| formula | space group | method | remark | result | measured |
|---|---|---|---|---|---|
| MoP (molybdenum phosphide) | I4<sub>1</sub>md, No. 109 | PET-MAD-S 1.6 (machine-learned potential) | - | elastic constant C<sub>44</sub> 111.2 GPa; Poisson's ratio ν<sub>H</sub> in the Hill approximation 0.259; speed of sound (longitudinal, polycrystalline) 6.837 km/s; polycrystalline transverse sound velocity 3.897 km/s; Θ<sub>D</sub> (elastic) 529.3 K | MoP (hexagonal WC-type, P-6m2): Debye temperature = 573 K (single crystal, calorimetric, specific heat) |
| AlGa<sub>2</sub>LuS<sub>6</sub> | R3, No. 146 | PET-MAD-S 1.6 (machine-learned potential) | - | elastic constant C<sub>44</sub> 25.96 GPa; Poisson's ratio ν<sub>H</sub> in the Hill approximation 0.341; speed of sound (longitudinal, polycrystalline) 5.293 km/s; polycrystalline transverse sound velocity 2.600 km/s; Θ<sub>D</sub> (elastic) 324.1 K | - |
| WZrK<sub>2</sub>S<sub>6</sub> | P4/mmm, No. 123 | PET-MAD-S 1.6 (machine-learned potential) | - | elastic constant C<sub>44</sub> 28.20 GPa | - |
| ScZn5 | P6/mmm | MACE-MPA-0 (machine-learned potential) | - | elastic constant C<sub>44</sub> 57.33 GPa; Poisson's ratio ν<sub>H</sub> in the Hill approximation 0.230; speed of sound (longitudinal, polycrystalline) 4.822 km/s; polycrystalline transverse sound velocity 2.857 km/s; Θ<sub>D</sub> (elastic) 374.1 K | - |
| Al<sub>2</sub>B<sub>2</sub>N<sub>3</sub>P | P3m1, No. 156 | PET-OMat-S (machine-learned potential) | - | elastic constant C<sub>44</sub> 46.99 GPa | - |
| rock-salt zirconium carbide | - | PBE | - | elastic constant C<sub>44</sub> 152.9 GPa; Poisson's ratio ν<sub>H</sub> in the Hill approximation 0.206; speed of sound (longitudinal, polycrystalline) 8.183 km/s; polycrystalline transverse sound velocity 4.977 km/s; Θ<sub>D</sub> (elastic) 695.4 K | C44 = 159.3 GPa (single crystal, 298 K, carbon-deficient, ZrC0.89 to ZrC0.94), Poisson's ratio = 0.196 (cubic, 293 K, polycrystal average from single-crystal data), longitudinal speed of sound = 8.24 km/s (298 K), Debye temperature = 649 K (calorimetric, per gram-atom of alloy, low-temperature heat capacity) |
| TiNbHf<sub>2</sub>O<sub>8</sub> | P-42m, No. 111 | CHGNet 0.3.0 (machine-learned potential) | - | elastic constant C<sub>44</sub> 35.56 GPa; Poisson's ratio ν<sub>H</sub> in the Hill approximation 0.392; speed of sound (longitudinal, polycrystalline) 5.900 km/s; polycrystalline transverse sound velocity 2.491 km/s; Θ<sub>D</sub> (elastic) 378.0 K | - |
| zinc-blende copper(I) chloride | - | PBE+U | - | elastic constant C<sub>44</sub> 18.62 GPa; Poisson's ratio ν<sub>H</sub> in the Hill approximation 0.366; speed of sound (longitudinal, polycrystalline) 3.778 km/s; polycrystalline transverse sound velocity 1.735 km/s; Θ<sub>D</sub> (elastic) 213.4 K | C44 = 15.35 GPa (sphalerite), Poisson's ratio = 0.396 (zincblende, Hill average from single-crystal stiffnesses, ultrasonic pulse), longitudinal speed of sound = 3.512 km/s (zincblende, Hill average from single-crystal stiffnesses, ultrasonic pulse), transverse speed of sound = 1.456 km/s (zincblende, Hill average from single-crystal stiffnesses, ultrasonic pulse), Debye temperature = 240 K (sphalerite, 300 K) |
| WSr<sub>2</sub>O<sub>4</sub> | I4/mmm, No. 139 | PET-OMat-S (machine-learned potential) | - | elastic constant C<sub>44</sub> 51.46 GPa; Poisson's ratio ν<sub>H</sub> in the Hill approximation 0.343; speed of sound (longitudinal, polycrystalline) 5.106 km/s; polycrystalline transverse sound velocity 2.498 km/s; Θ<sub>D</sub> (elastic) 337.0 K | - |
| HgBaAsF | P4/nmm, No. 129 | PBEsol | - | elastic constant C<sub>44</sub> 12.65 GPa; Poisson's ratio ν<sub>H</sub> in the Hill approximation 0.338; speed of sound (longitudinal, polycrystalline) 3.077 km/s; polycrystalline transverse sound velocity 1.521 km/s; Θ<sub>D</sub> (elastic) 179.4 K | - |
| GaScCu<sub>2</sub>O<sub>4</sub> | P-3m1, No. 164 | MACE-MPA-0 (machine-learned potential) | - | elastic constant C<sub>44</sub> 25.57 GPa; Poisson's ratio ν<sub>H</sub> in the Hill approximation 0.344; speed of sound (longitudinal, polycrystalline) 6.119 km/s; polycrystalline transverse sound velocity 2.984 km/s; Θ<sub>D</sub> (elastic) 431.0 K | - |
| β-Sn3N4 | P63/m | PBEsol | - | elastic constant C<sub>44</sub> 33.74 GPa | - |
| GaScY<sub>2</sub>N<sub>4</sub> | R-3m, No. 166 | PET-OMAD-S (machine-learned potential) | - | elastic constant C<sub>44</sub> 73.82 GPa; Poisson's ratio ν<sub>H</sub> in the Hill approximation 0.324; speed of sound (longitudinal, polycrystalline) 6.830 km/s; polycrystalline transverse sound velocity 3.482 km/s; Θ<sub>D</sub> (elastic) 504.2 K | - |
| BiPtLu | P4<sub>2</sub>/mmc, No. 131 | SevenNet-0 (machine-learned potential) | - | elastic constant C<sub>44</sub> 17.44 GPa; Poisson's ratio ν<sub>H</sub> in the Hill approximation 0.395; speed of sound (longitudinal, polycrystalline) 3.102 km/s; polycrystalline transverse sound velocity 1.294 km/s; Θ<sub>D</sub> (elastic) 148.7 K | BiPtLu (cubic half-Heusler, F-43m): Debye temperature = 190 K (calorimetric, specific heat) |
| CdPbS<sub>2</sub> | R-3m, No. 166 | PET-MAD-S 1.6 (machine-learned potential) | - | elastic constant C<sub>44</sub> 29.05 GPa; Poisson's ratio ν<sub>H</sub> in the Hill approximation 0.331; speed of sound (longitudinal, polycrystalline) 3.828 km/s; polycrystalline transverse sound velocity 1.924 km/s; Θ<sub>D</sub> (elastic) 225.0 K | - |
| ZnLaSbS | P4/nmm, No. 129 | SevenNet-l3i5 (machine-learned potential) | doubtful: it relaxed to a cell whose proportions differ from the given one's by over 8% | elastic constant C<sub>44</sub> 5.99 GPa; Poisson's ratio ν<sub>H</sub> in the Hill approximation 0.437; speed of sound (longitudinal, polycrystalline) 3.240 km/s; polycrystalline transverse sound velocity 1.082 km/s; Θ<sub>D</sub> (elastic) 125.3 K | - |
| ordered Cd<sub>0.5</sub>Hg<sub>0.5</sub>S | P-4m2, No. 115 | Stillinger-Weber (force field) | - | elastic constant C<sub>44</sub> 37.44 GPa; Poisson's ratio ν<sub>H</sub> in the Hill approximation 0.286; speed of sound (longitudinal, polycrystalline) 4.147 km/s; polycrystalline transverse sound velocity 2.272 km/s; Θ<sub>D</sub> (elastic) 258.0 K | - |
| Cu<sub>4</sub>NiCo<sub>2</sub>Ir | P4/mmm, No. 123 | PET-OMat-S (machine-learned potential) | - | elastic constant C<sub>44</sub> 135.2 GPa; Poisson's ratio ν<sub>H</sub> in the Hill approximation 0.387 | - |
| InAsNi<sub>2</sub>O<sub>6</sub> | R3, No. 146 | CHGNet 0.3.0 (machine-learned potential) | - | elastic constant C<sub>44</sub> 48.04 GPa; Poisson's ratio ν<sub>H</sub> in the Hill approximation 0.335; speed of sound (longitudinal, polycrystalline) 5.639 km/s; polycrystalline transverse sound velocity 2.810 km/s; Θ<sub>D</sub> (elastic) 425.5 K | - |
| Co<sub>5</sub>Ru<sub>2</sub>Ge<sub>2</sub>Si<sub>2</sub> | P3m1, No. 156 | MACE-MPA-0 (machine-learned potential) | - | elastic constant C<sub>44</sub> 44.56 GPa; Poisson's ratio ν<sub>H</sub> in the Hill approximation 0.372; speed of sound (longitudinal, polycrystalline) 5.570 km/s; polycrystalline transverse sound velocity 2.511 km/s; Θ<sub>D</sub> (elastic) 360.1 K | - |
| PtMg2 | Fm-3m | PBE | - | elastic constant C<sub>44</sub> 23.03 GPa | - |
| Nb<sub>2</sub>AlAsS<sub>4</sub> | P-3m1, No. 164 | PET-OMat-S (machine-learned potential) | - | elastic constant C<sub>44</sub> 20.46 GPa; Poisson's ratio ν<sub>H</sub> in the Hill approximation 0.313; speed of sound (longitudinal, polycrystalline) 5.523 km/s; polycrystalline transverse sound velocity 2.881 km/s; Θ<sub>D</sub> (elastic) 359.0 K | - |
| InBNP | P3m1 | PET-MAD-S 1.6+D3(BJ) (machine-learned potential) | - | elastic constant C<sub>44</sub> 24.09 GPa; Poisson's ratio ν<sub>H</sub> in the Hill approximation 0.320; speed of sound (longitudinal, polycrystalline) 6.454 km/s; polycrystalline transverse sound velocity 3.322 km/s; Θ<sub>D</sub> (elastic) 463.0 K | - |
| antifluorite diiridium phosphide | - | PBEsol | - | elastic constant C<sub>44</sub> 54.39 GPa; Poisson's ratio ν<sub>H</sub> in the Hill approximation 0.347; speed of sound (longitudinal, polycrystalline) 5.249 km/s; polycrystalline transverse sound velocity 2.538 km/s; Θ<sub>D</sub> (elastic) 350.9 K | - |